Computed values

GGA-PBEsol run on Ga2 N1 P1 (Pmn2₁, No. 31) finished: B0 = 116 GPa
GGA-PBE run on Au finished: average volume per atom = 18 A^3/atom; vs experimental value: volume = 16.96 Å³/atom (diffraction)
GGA-PBE run on Pb3 S4 Sn1 (Pm3̄m, No. 221) (remark: doubtful: the cell and its end members may not have kept one structure) finished: mixing energy relative to PbS and SnS in the Fm3̄m structure = 5.181 meV atom⁻¹
GGA-PBE run on Cd4SSe2Te (Pm), neutral Te-on-Se antisite (site 1 of 2), 32-atom cell finished: average outward relaxation of the first-neighbor shell around the defect = 0.128 Å, maximum atomic displacement in the host lattice = 0.136 Å
PBE+D3(BJ) run on Nb1 S8 Sn2 Ti1 (P3m1, No. 156) finished: ΔHf = -0.9 eV atom⁻¹
r2SCAN meta-GGA run on N6 Nb2 Ta1 V3 (Amm2, No. 38) finished: ΔHf = -1.3 eV atom⁻¹
GGA-PBEsol run on Al2 C1 Hf6 N1 (C2/m, No. 12) finished: average volume per atom = 17 A^3/atom
r2SCAN+rVV10 run on ordered Hf₀.₇₅Zr₀.₂₅Se₂ (P2/m, No. 10), isolated sheet, number of layers: 1 finished: electron affinity χ = 5.1 eV
GGA-PBE run on Cu1 Zn1 (R3̄m, No. 166), (101̄0) surface, 5.3 Å thick film finished: workfunction = 4.2 eV
RPBE run on tetragonal AgInSe₂, neutral Ag_In defect, 32-atom simulation cell, with respect to the elemental phases (remark: doubtful: it includes the strain energy of another functional's geometry) finished: ΔEf = 1.9 eV
DFT-LDA run on Al1 As2 B1 (C2/m, No. 12), (110) surface, 3.5 Å thick film (remark: doubtful: it includes the strain energy of another functional's geometry) finished: surface energy per unit area = 0.9 J m⁻²
RPBE run on RbBr (Pm-3m), (110) surface, 16.8 Å film (remark: doubtful: it includes the strain energy of another functional's geometry) finished: surface energy per unit area = 0.0 J m⁻²
r2SCAN meta-GGA run on ordered Ta₀.₅Nb₀.₅N (Imm2, No. 44) finished: average DOS within approximately ±0.4 eV of the Fermi level = 0.068 states/eV per atom
DFT-LDA run on Ti2Ni2GeSi (P21/m), (010) surface, 5.5 Å film finished: calculated band gap Eg = 0.0 eV
PET-OMat-S (machine-learned potential) run on B1 Ni2 (I4/mcm, No. 140), neutral Nᵢ defect, Ni-rich limit, 24-atom supercell finished: ΔEf = 1.9 eV
GGA-PBE run on ordered Hf₀.₅Zr₀.₅O₂ (Pban, No. 50) finished: lattice constant a = 5.108 Å, b lattice parameter = 5.261 Å, lattice parameter c = 5.108 Å, D_calc = 8.074 g/cc, mean NN distance = 2.074 Å